Computed values

indium(I) oxide (space group Pn$\bar{3}$m) / DFT (PBEsol) / DOS(E$_F$) 0.483 states/eV per atom
Ti4AlN3 (space group P63/mmc), +1% biaxial strain in the (0001) plane / DFT (PBEsol) / unit-cell edge length a 2.994 Å / c 23.12 Å / calculated density 4.821 g/cm³ / average nearest-neighbor distance 2.173 Å / shortest center-to-vertex distance in the Ti coordination polyhedron 2.058 Å / first-shell Ti bond distance (max.) 2.127 Å [measured: unstrained Ti4AlN3 (P63/mmc): a = 2.99, c = 23.37 Å, density = 4.76 g/cm³]
MnCoPI (space group P3m1) / PET-OMat-S (machine-learned potential) / G$_{VRH}$ 14.52 GPa / VRH Young's modulus 38.57 GPa / elastic stiffness constant C$_{11}$ 80.33 GPa / elastic stiffness constant C$_{12}$ 20.20 GPa / elastic stiffness constant C$_{13}$ 17.55 GPa / elastic stiffness constant C$_{33}$ 66.45 GPa
In2AlP2Sb (space group I-4m2), +1.5% biaxial strain in the (001) plane / DFT-LDA / volume per atom 26.2 Å3/atom
matlockite (PbFCl) (space group P4/nmm), +3% biaxial strain in the (001) plane / HSE06@PBE / theoretical E$_g$ (direct) 4.510 eV [measured: unstrained PbFCl (P4/nmm): optical gap = 4.59 eV (single crystal, transmission edge)]
tungsten (space group Im$\bar{3}$m) / rev-vdW-DF2 / bulk modulus B$_0$ 312 GPa [measured: bulk modulus = 300 GPa (single crystal, from elastic constants)]
zinc-blende gallium(III) nitride / DFT (PBE) / bulk modulus B$_0$ 170 GPa [measured: GaN (hexagonal, P63mc): bulk modulus = 210 GPa (Voigt average of measured single-crystal stiffnesses)]
Ga3AlP2Sb2 (space group Amm2) / DFT (PBE) / unit-cell edge length a 4.140 Å / unit-cell parameter b 8.274 Å / c 11.77 Å / calculated density 4.463 g/cm³ / average nearest-neighbor distance 2.493 Å
8H-silicon carbide / DFT (PBEsol) / m$_h$* (harmonic average over directions) 0.621 m_e [measured: SiC (alpha, wurtzite, P63mc): hole mass = 1 m_e (300 K)]
ordered Zr$_{0.5}$Hf$_{0.5}$SiO$_4$ (space group Imm2) / DFT (PBEsol) / electron band mass 1.15 m_e
ordered Sn$_{0.5}$Si$_{0.5}$O$_2$ (space group Cmmm), Pm ordering, 67% unlike pairs / DFT (PBE) (remark: doubtful: it includes the strain energy of another functional's geometry) / energy per atom referenced to the Pmn21 atomic arrangement -10.13 meV/atom
VMn$_2$Tl (space group Fm$\bar{3}$m), same cell size and shape as VMn$_2$Al / BLYP (remark: doubtful) / average DOS within approximately ±0.2 eV of the Fermi level 0.843 states/eV per atom / mean carrier speed at the Fermi energy 1.847 10⁵ m/s / degree of spin polarisation around E$_F$ -82.46 % / largest single-site spin moment (m$_{max}$) 1.321 μB
wurtzite ZnTe (space group P63mc) / PW91 / theoretical band gap E$_g$ 1.12 eV [measured: ZnTe (P63mc): band gap = 2.3 eV (nanostructure, micro-photoluminescence of single nanowires at room temperature)]
Al2Cu (space group I4/mmm), +2% uniaxial strain along [100] / PW91 / average DOS within approximately ±0.2 eV of the Fermi level 0.370 states/eV per atom
zirconium(IV) sulfide (space group Pca2$_1$) / HSE06@PBE / theoretical E$_g$ (direct) 2.218 eV
ordered Ca$_{0.5}$Sr$_{0.5}$TiO$_3$ (space group Fm$\bar{3}$m) / DFT (PBEsol) / formation energy from the elements -3.24 eV/atom
Chevrel-phase NaMo$_6$Se$_8$, +3% (10$\bar{1}$0) biaxial strain, out-of-plane dimension fixed / vdW-DF-cx / theoretical band gap E$_g$ 0.00 eV
CrTiMoN3 (space group P3m1) / RPBE / magnetic moment 0.36 μB per atom
Ca2HgB2O6 (space group R-3m) / DFT (PBEsol) (remark: doubtful: it includes the strain energy of another functional's geometry) / formation energy from the elements -2.29 eV/atom
W2MoN3 (space group Imm2), +1.2% biaxial strain in the (001) plane / DFT (r2SCAN) / unit-cell edge length a 2.894 Å / unit-cell parameter b 17.48 Å / c 4.920 Å / calculated density 13.49 g/cm³ / average nearest-neighbor distance 2.170 Å / shortest center-to-vertex distance in the W coordination polyhedron 2.149 Å
TiMoN (space group I4$_1$md), uniaxial strain ε = -2.4% along [100] / DFT (PBE) / volume per atom 12.2 Å3/atom
Cd5S2Se2Te (space group I-4m2), -4.5% uniaxial strain along [001] / PBEsol+D3 / m$_h$* (harmonic average over directions) 0.213 m_e / elastic strain energy 2.220 meV/atom / axial stress under uniaxial loading (tensile positive) -0.514 GPa
Tl4PbI6 (space group Pbam) / DFT (PBE) / theoretical E$_g$ (direct) 2.104 eV [measured: band gap = 2.35 eV (295 K, optical absorption edge)]
CsScCoF6 (space group Imma) / PBE+U / unit-cell edge length a 7.513 Å / unit-cell parameter b 7.725 Å / c 10.88 Å